| Crystal | Symmetry | Case | Method | Remark | Result | experimental value |
|---|---|---|---|---|---|---|
| ZnIn$_2$Te$_2$O$_{10}$ | P$\bar{4}$2$_1$m, tetragonal | - | HSE06+D3 | - | net magnetization 0.00 μB/atom | - |
| Sr-doped Ga$_{32}$In$_4$N$_{36}$ | - | - | HSE06 momentum matrix elements and transition energies | - | coefficient of radiative electron capture 0.119 10⁻¹³ cm³/s | - |
| tetragonal DyGe₂Ni₂ | I4/mmm, No. 139 | (103) facet | RPBE | on (103), nearest to Ge and Ni | RPBE energy barrier for N$_2$ dissociation from the molecularly adsorbed state 2.55 eV; RPBE energy barrier for dissociative chemisorption of N$_2$(g) 2.36 eV; N$_2$ dissociation TS energy (RPBE) 2.36 eV | - |
| KYTiO$_4$ | Pnma, orthorhombic | - | r²SCAN | - | net magnetization 0.00 μB/atom | - |
| silicon (111) surface with OH grafted on two-thirds of the sites and NC on the rest | - | - | GGA-PBEsol | - | E$_{grafting}$ -0.492 eV per site | - |
| SiO2: α-quartz with 2 H added, in charge state +2, structure c0c22f | - | - | PBEsol | - | E$_{rel}$ (start = 0) -0.70 eV | - |
| Cs$_2$CuNbTe$_4$ | C2, monoclinic | - | r²SCAN+rVV10 | - | enthalpy of formation -0.82 eV/atom | - |
| bismuth oxide (Bi$_2$O$_3$) | P$\bar{3}$m1, trigonal | - | r²SCAN+rVV10 | - | enthalpy of formation -1.26 eV/atom | Bi2O3 (P21/c): formation enthalpy = -138 kcal/mol, or -1.2 eV/atom (298 K) |
| PtIrCl$_8$ | C2/m, monoclinic | - | r²SCAN+rVV10 | - | enthalpy of formation -0.61 eV/atom | - |
| ZnGaAsBr | P6$_3$/mmc, hexagonal | - | r²SCAN+rVV10 | - | volume 24.6 Å³ per atom | - |
| HgCd$_2$F$_6$ | Immm, orthorhombic | (101) facet | band alignment in G0W0 (on r²SCAN's bands) | - | IP (G0W0) 9.89 eV; one-shot GW electron affinity at the most stable facet 4.85 eV | - |
| Tl6Se2IBr | Pmn21 | - | DD-r²SCANH with spin-orbit coupling | - | calculated band gap 1.26 eV | - |
| PbCu$_2$SiS$_4$ | P3$_1$, trigonal | - | r²SCAN | - | ρ 5.09 g cm⁻³; E$_{compound}$ − E$_{competing}$ phases 60 meV per atom; cohesion energy 3.91 eV/atom | PbCu2SiS4 (α, trigonal): density = 5.0664 g/cm³ (calculated from X-ray cell) |
| Nb$_2$MoO$_6$(SeO$_3$)$_2$ | C2, monoclinic | - | HSE06+D3 | - | calculated E$_g$^dir 3.52 eV; ρ 4.31 g cm⁻³; E$_{compound}$ − E$_{competing}$ phases 66 meV per atom | - |
| IrAlSi | F$\bar{4}$3m, cubic | - | r²SCAN | - | net magnetization 0.00 μB/atom | - |
| CaBeSi | I4$_1$md, tetragonal | (001) facet | r²SCAN | - | surface formation energy 1.25 J/m2 | - |
| Na$_2$CdBr$_2$F$_2$ | I4/mmm, tetragonal | - | rev-vdW-DF2 | - | ρ 3.90 g cm⁻³; E$_{compound}$ − E$_{competing}$ phases 143 meV per atom | - |
| tetragonal CsPb₂Pt₅Ti | P4/mmm, No. 123 | - | r²SCAN+rVV10 | - | enthalpy of formation -0.64 eV/atom | - |
| K$_2$LiYF$_6$ | Fm$\bar{3}$m, cubic | - | r²SCAN | - | net magnetization 0.00 μB/atom | - |
| Ti3GaC2 | P63/mmc | - | r²SCAN | - | volume 12.5 Å³ per atom | - |
| 1T-NiTe2 | P-3m1 | (0001) surface | RPBE | - | RPBE-calculated hydrogen adsorption energy ΔE_H* 0.62 eV; RPBE adsorption energy of CO -0.01 eV; RPBE adsorption energy difference ΔE_H − ΔE_CO 0.63 eV | - |
| Zn$_4$P$_6$ON$_{12}$ | I$\bar{4}$3m, cubic | - | r²SCAN | - | ρ 4.06 g cm⁻³; E$_{compound}$ − E$_{competing}$ phases -15 meV per atom; cohesion energy 4.45 eV/atom | - |
| NiGe2 | Cmce | (110) surface | learned potential, on a structure that it relaxed and DFT didn't | - | hydrogen adatom adsorption energy E$_{ad}$ predicted by an ML potential on its own relaxed structure -0.04 eV; adsorption energy E$_{ads}$ of CO (structure optimized and energy computed with a machine-learning interatomic potential) -1.08 eV; MLP-predicted E$_{ad}$ of H minus that of CO on the MLP-relaxed structure 1.04 eV | - |
| orthorhombic Ba2SiO4 | Pnma | - | r²SCAN | - | volume 16.0 Å³ per atom | volume = 15.84 Å³/atom (diffraction) |
| barium titanate (BaTiO$_3$) | Amm2, orthorhombic | (010) facet | r²SCAN+rVV10 | - | surface formation energy 1.39 J/m2 | - |
| Hg-doped Al$_8$Ga$_{28}$N$_{36}$ | - | - | HSE06 level and multiphonon plus radiative capture, with detailed balance | - | temperature position of the DLTS peak 628 K | - |
| LaNi$_2$As$_2$ | P4/nmm, tetragonal | (100) facet, NM calculation | GGA-PBE | - | workfunction 3.91 eV | - |
| Ca$_2$AgSi$_2$ | Cmcm, orthorhombic | - | r²SCAN | - | net magnetization 0.00 μB/atom | - |
| defect chalcopyrite cadmium thiogallate | I$\bar{4}$, tetragonal | - | r²SCAN+U, scaled to measurement | - | r2SCAN+U-derived photon energy of Mn(II) emission 2.07 eV | - |
| YP2 | P21/c | (10-2) surface | r²SCAN+rVV10 | - | workfunction 4.43 eV | - |
| B2 ScIr | Pm-3m | (110) surface | GGA-PBE | - | surface formation energy 1.86 J/m2 | - |
| rutile TiO2 | P42/mnm | - | HSE | - | calculated band gap 3.38 eV | band gap = 3.0 eV (rutile, bulk) |